First-principles data

ordered Sn0.25Ge0.5Si0.25O2 [C2/m, No. 12] was studied in PBE0@PBE, where its calculated smallest direct gap equals 4.870 eV.
ordered Mg0.5Cd0.5SnO3 [R3, No. 146] was studied in r2SCAN (remark: doubtful: it includes the strain energy of another functional's geometry), where its energy of formation equals -1.99 eV/atom.
ordered Hf0.25Ti0.75O2 [P2/c, No. 13] (50% unlike-species pairs, P2/c ordering) was studied in PBE, where its volume equals 12.3 Å³/atom.
Within PBEsol, Ca3 Se1 Si1 [P3m1, No. 156] is found to have a volume of 27.6 Å³/atom.
Within optB88-vdW, cubic ZrO2 [Fm-3m] is found to have a bulk modulus of 245 GPa. Measurements on ZrO2 (cubic, Fm-3m) find a bulk modulus of 239 GPa (film, nanostructure, nanocrystalline, 5-10 nm grains, stabilizer-free, derived from indentation, nanoindentation).
C1 N1 Ta1 Zr1 [P3m1, No. 156] (ε_[1-100] = -2.4%, uniaxial) was studied in PBEsol, where its volume equals 11.5 Å³/atom.
Within HSE06@PBE, B1 ZnO is found to have a calculated smallest direct gap of 3.399 eV. As measured, ZnO (P63mc) has a band gap of 3.44 eV (0 K, direct).
NaCl-type SnSe (under biaxial strain of +2% in the (001) plane) was studied in r2SCAN, where its volume equals 28.0 Å³/atom. Experiment gives unstrained SnSe (Fm-3m) a volume of 27.27 Å³/atom (diffraction).
Within TPSS, ordered Na0.5Li0.5TaSe3 [Cmmm, No. 65] is found to have a density of states within about 0.2 eV of the Fermi level of 0.229 states/eV per atom.
ordered In0.25Ga0.75Se0.5S0.5 [P3m1, No. 156] (at p = 3 GPa) was studied in optB86b-vdW (remark: doubtful), where its mean electron mass equals 0.13 m_e.
ordered Hf0.5Zr0.5WRe [Imm2, No. 44] was studied in SevenNet-0 (machine-learned potential), where its bulk modulus equals 223 GPa.
Cu2InGaO4 [P-3m1] (+2.25% shear strain between [1-100] and [0001]) was studied in SevenNet-l3i5 (machine-learned potential), where its energy relative to the unstrained cell equals 0.538 meV/atom and its shear stress equals 0.599 GPa.
Within WC, Co1 Fe1 Ni1 Pt1 [Pmmm, No. 47] (strained +3% in shear between [010] and [100]) is found to have a density of states within about 0.2 eV of the Fermi level of 0.713 states/eV per atom, a mean Fermi velocity of 3.564 10⁵ m/s, a spin polarisation near the Fermi level of -40.30 % and a largest spin moment on one atom of 2.870 μB.
Al2 In1 O6 Y1 [R32, No. 155] was studied in HSE06@PBE, where its calculated band gap equals 3.95 eV.
ordered Ba0.75Ca0.25Cl2 [Pm-3m, No. 221] was studied in PET-MAD-S 1.6+D3(BJ) (machine-learned potential), where its lowest optical phonon at the zone centre (negative if imaginary) equals 26.66 cm⁻¹.
Nb2 Se3 [P21/m, No. 11] was studied in r2SCAN, where its volume equals 20.6 Å³/atom. Experimentally, it has a volume of 20.02 Å³/atom (diffraction).
B1 C3 Mn1 Sc3 [Cm, No. 8] was studied in PBE, where its density of states within about 0.2 eV of the Fermi level equals 0.507 states/eV per atom, its spin polarisation near the Fermi level equals -17.25 % and its largest spin moment on one atom equals 2.042 μB.
Within RPBE, a two-dimensional structure of Mo1 Se2 is found to have an electron affinity of 3.86 eV.
Within r2SCAN, SC16 GaAs is found to have an energy of formation of -0.29 eV/atom. As measured, GaAs (zincblende, F-43m) has a formation enthalpy of -74.1 kJ/mol, or -0.384 eV/atom (298.15 K).
Within PBE, Sr2TiPbO6 [P4/mmm] (at 3 GPa) is found to have a volume of 13.7 Å³/atom.
ordered PbZr0.5Ti0.5O3 [I4mm, No. 107] (under biaxial strain of +2% in the (001) plane) was studied in PET-OMAD-S (machine-learned potential), where its volume equals 13.6 Å³/atom.
Au4CuAgSn6 [P3m1] (+1.5% uniaxial strain along [0001]) was studied in PBEsol, where its mean transverse strain equals -0.434 %.
Ga2 Ge2 Te5 [R3m, No. 160] (under biaxial strain of +0.75% in the (0001) plane) was studied in rev-vdW-DF2, where its volume equals 27.5 Å³/atom.
B2 MgAu [Pm-3m, No. 221] (at p = 5 GPa) was studied in PW91, where its density of states within about 0.2 eV of the Fermi level equals 0.279 states/eV per atom and its mean Fermi velocity equals 13.50 10⁵ m/s.